When PtPd2NiSi4 (space group Pm) (-1% (010) biaxial strain) is calculated with BLYP, the density of states within about 0.2 eV of the Fermi level is 0.251 states/eV per atom.
We ran r2SCAN+D3(BJ) on In2Ga2SSe3 (space group P3m1) (-1% (0001) biaxial strain) and found that its computed band gap is 1.0 eV.
We ran WC on MgMnO2 (space group R-3m) (remark: not the ground state) and found that its largest spin moment on one atom is 4.434 μB.
We ran DFT (PBEsol) on GaAlP2 (space group R3m) (-2.25% equibiaxial strain in (11-20), other strain components zero) and found that its energy relative to the unstrained cell is 13.99 meV/atom and its mean in-plane stress, positive in tension is -5.130 GPa.
We ran DFT (PBEsol) on Bi (space group C2/m) and found that its density of states within about 0.4 eV of the Fermi level is 0.538 states/eV per atom.
When α-Ga2O3 (space group R-3c) (-0.5% (11-20) biaxial strain) is calculated with DFT (PBE), the electron effective mass is 0.21 electron masses. When Ga2O3 (alpha (corundum, rhombohedral), R-3c) is measured, the electron mass is 0.297 m_e (film, in the basal plane, infrared ellipsometry).
We ran HSE06@PBE on K2BiCPO7 (space group P21/m) and found that its computed band gap is 5.3 eV.
We ran MACE-MPA-0 (machine-learned potential) on SrGeO3 (space group R32) (at a pressure of 5 GPa) and found that its volume is 13 Å³ per atom. Measurements on SrGeO3 (C2/c) at ambient pressure find a volume of 15.91 Å³/atom (293 K, diffraction).
When B20 CoSi (space group P213) is calculated with DFT (LDA), the shear modulus (Hill average) is 136.3 GPa, the Young's modulus (Hill average) is 347.5 GPa, the elastic constant C11 is 435.9 GPa, the elastic constant C12 is 168.0 GPa, the elastic constant C44 is 137.9 GPa and the Poisson's ratio (Hill average) is 0.275. Experiment gives it a C11 of 354.3 GPa (single crystal, 6.5 K, sound velocities), a C12 of 133.2 GPa (single crystal, 6.5 K, sound velocities) and a C44 of 118.5 GPa (single crystal, 6.5 K, sound velocities).
When a sheet of InSbTe3 (+3.2% biaxial strain in its plane) is calculated with revPBE, the computed smallest direct gap is 1.036 eV.
When CuInW2O8 (space group C2/c) (-2.4% (100) biaxial strain) is calculated with DFT (PBEsol) (remark: doubtful), the electron effective mass is 1.00 electron masses.
We ran r2SCAN+SOC on Si3As4 (space group P-43m) and found that its bulk modulus is 67 GPa.
We ran WC on BaAl2HfO6 (space group I-42m) and found that its computed smallest direct gap is 3.460 eV.
We ran DFT (PBE) on a sheet of WTe2 (+4% uniaxial strain in its plane, at right angles to a shortest lattice vector) and found that its work function is 4.4 eV.
We ran DFT (PBEsol) on PbNb2O6 (space group R3) (-1% (0001) biaxial strain) (remark: doubtful) and found that its electron effective mass is 4.65 electron masses.
When GeCdZn2O4 (space group Pm) is calculated with MACE-MPA-0 (machine-learned potential), the volume is 14 Å³ per atom.
We ran hybrid DFT (HSE06) on NiO (space group F-43m) and found that its largest spin moment on one atom is 1.645 μB. When NiO (phase not stated) is measured, the ordered moment is 1.9 μB (for Ni, antiferromagnetic ordered phase).
When Sr2Pd2In (space group C2/c) (+4.5% equibiaxial strain in (100), other strain components zero) is calculated with DFT (PBEsol), the density of states within about 0.2 eV of the Fermi level is 0.483 states/eV per atom, the energy relative to the unstrained cell is 35.19 meV/atom and the mean in-plane stress, positive in tension is 4.541 GPa.
We ran DFT (PBEsol) on hcp Co (space group P63/mmc) (-1% (0001) biaxial strain) and found that its lattice constant a is 2.430 Å, its lattice constant c is 3.983 Å, its density is 9.610 g/cm³, its mean distance to the nearest neighbour is 2.430 Å, its shortest distance from Co to its first shell of neighbours is 2.430 Å and its longest distance from Co to its first shell of neighbours is 2.436 Å. In the lab, unstrained Co (hcp, P63/mmc) shows a density of 8.85 g/cm³ (298 K). In the lab, unstrained Co (ε (hexagonal), P63/mmc) shows a = 2.507, c = 4.069 Å.
We ran MACE-MPA-0+D3(BJ) (machine-learned potential) on Sc5InN6 (space group C2/m) and found that its lowest optical phonon at the zone centre (negative if imaginary) is 130.1 cm⁻¹.
We ran PW91 on K4BiPCl12 (space group R-3m) and found that its hole mass (harmonic mean over directions) is 2.025 m_e.
We ran rev-vdW-DF2 on WMoSe2Te2 (space group P-6m2) and found that its hole mass (harmonic mean over directions) is 0.640 m_e.
When ScHf2V (space group Pmm2) is calculated with PET-OMat-S (machine-learned potential) (remark: without LO-TO splitting), the highest zone-center phonon is 202 cm⁻¹.
We ran PET-OMAD-S (machine-learned potential) on PbBi (space group P4/mmm) (-2% (110) biaxial strain) and found that its energy relative to the unstrained cell is 2.216 meV/atom and its mean in-plane stress, positive in tension is -0.624 GPa.
We ran DFT (r2SCAN) on GaAlO3 (space group R3c) (with the lattice vectors of InAlO3) and found that its computed band gap is 3.4 eV. As measured, GaAlO3 (alloy, R-3c) has a band gap of 6.45 eV (film, XPS energy-loss onset).
When KMgLaWO6 (space group F-43m) is calculated with DFT (LDA) (remark: doubtful), the hole mass (harmonic mean over directions) is 1.490 m_e.
When Si2C3 (space group R3m) is calculated with rVV10 (remark: doubtful), the density of states within about 0.2 eV of the Fermi level is 0.147 states/eV per atom.
We ran TPSS on TaVSe5 (space group I4mm) (at 4.5 GPa) and found that its density of states within about 0.2 eV of the Fermi level is 0.610 states/eV per atom and its largest spin moment on one atom is 0.000 μB.
When CrTiCN (space group Pm) is calculated with DFT (PBEsol), the largest spin moment on one atom is 1.581 μB.
We ran DFT (LDA) on CaF2 (space group P42/mnm) and found that its static dielectric constant is 7. Measurements on CaF2 (fluorite, Fm-3m) find a static permittivity of 6.8.
When FeBi (space group Cmcm) is calculated with r2SCAN+rVV10 (remark: not the ground state), the density of states within about 0.4 eV of the Fermi level is 0.842 states/eV per atom and the largest spin moment on one atom is 2.829 μB.
We ran DFT (PBE) on KTaO3 (space group Pm-3m) (+2.4% (111) biaxial strain) and found that its energy relative to the unstrained cell is 15.13 meV/atom and its mean in-plane stress, positive in tension is 7.929 GPa.